Computed values

| compound | space group | case | theory | remark | result | observed |
|---|---|---|---|---|---|---|
| orthorhombic chromium monoboride(111) surface | - | - | r²SCAN | - | surface energy 2.74 J/m2 | - |
| La1 P1 Ru2 | Cmcm, orthorhombic | - | r²SCAN | the magnetic order is undecided | net moment 0.00 μB/atom | - |
| Au Σ5(310) with Ca | - | - | Our DFT code (PBE) | - | boundary energy -0.266 J/m²; work of separation 1.76 J/m²; segregation energy of the least bound solute -1.15 eV; boundary expansion 1.17 Å | - |
| Cd1 Cu2 O4 | Fddd, orthorhombic | - | r²SCAN | - | theoretical least direct gap 0.81 eV | - |
| O3 Sn1 Tl2 | C2/m, monoclinic | - | DD-r²SCANH with spin-orbit coupling | - | excess of the least direct gap over the band gap by DD-r2SCANH 0.37 eV | - |
| Li4 S4 Ti1(001) surface | I222, orthorhombic | - | HSE06, with the vacuum from r²SCAN+rVV10 | - | ionisation energy by HSE06 7.93 eV; electron affinity by HSE06 at the most stable face 5.87 eV | - |
| Ca1 H6 Ho1 Na1 | P-6, hexagonal | - | r²SCAN | 4f moments left out | net moment 0.00 μB/atom | - |
| SmCuO2 | R-3m | - | r²SCAN | - | volume 16.5 Å³/atom | volume = 16.51 Å³/atom (diffraction) |
| AgCdInS3 | R3m | - | DD-RSH-CAM with spin-orbit coupling | - | theoretical band gap 1.51 eV | - |
| Ga1 Ho1 Ir1 | Pnma, orthorhombic | - | r²SCAN | - | energy of formation -0.99 eV/atom | - |
| Ca26 Po1 S27 | I4/mmm, tetragonal | - | r²SCAN | - | density 2.78 g/cm³; cohesive energy 4.85 eV/atom | - |
| rubidium pentafluoroantimonate | Cmcm, orthorhombic | - | r²SCAN | - | theoretical band gap 5.33 eV | - |
| F–Si(O)–O–Si–CH3 dimers at +0.5% strain | - | - | Quantum ESPRESSO (PBE, equivalent core) | - | O 1s shift -0.42 eV; Si 2p shift of the right atom 1.19 eV | - |
| Gd1 H1 Te1 | P-6m2, hexagonal | - | r²SCAN | - | volume 20.1 Å³/atom | - |
| Br1 Cl6 Pb2 Tl1 | P2_1/m, monoclinic | - | r²SCAN+rVV10 | - | volume 28.2 Å³/atom | - |
| methyl(trifluoromethyl)boron chloride (200 °C) | - | - | B3LYP-D3(BJ) energies with OrbMol vibrations in transition-state theory | - | log10 of the selectivity for oxide -3.71 | - |
| Cl1 Hf2 I1 N2(0001) surface | P-3m1, trigonal | - | r²SCAN+D4 | - | ionization energy 5.74 eV | - |
| Ce1 Cu1 Pb1 | P6_3mc, hexagonal | - | r²SCAN | - | density 9.30 g/cm³; energy above competing phases 21 meV/atom; cohesive energy 4.04 eV/atom; states at Fermi level 0.03 per eV per atom | - |
| Si with 1 Cu, 2 H and 1 extra Si added (charge state +1, configuration 165933) | - | - | r²SCAN | - | energy from the start -2.20 eV | - |
| K2 S5 Sn2(110) surface | C2/c, monoclinic | - | r²SCAN+rVV10 | - | semilocal ionisation energy 5.20 eV; semilocal electron affinity 3.25 eV | - |
| Mo7 S18 Zr3 | Cm, monoclinic | - | r²SCAN | - | net moment 0.00 μB/atom | - |
| famatinite Cu3SbS4 | - | - | r²SCAN | - | net moment 0.00 μB/atom | - |
| CrB-type ThRh | - | - | GGA-PBE | - | density 11.90 g/cm³; energy above competing phases -135 meV/atom; cohesive energy 6.95 eV/atom; states at Fermi level 0.62 per eV per atom | - |
| Ti3Pt2Pb2 | I4/mmm | no spin | r²SCAN+rVV10 | - | density 11.32 g/cm³; cohesive energy 5.19 eV/atom; states at Fermi level 0.96 per eV per atom | - |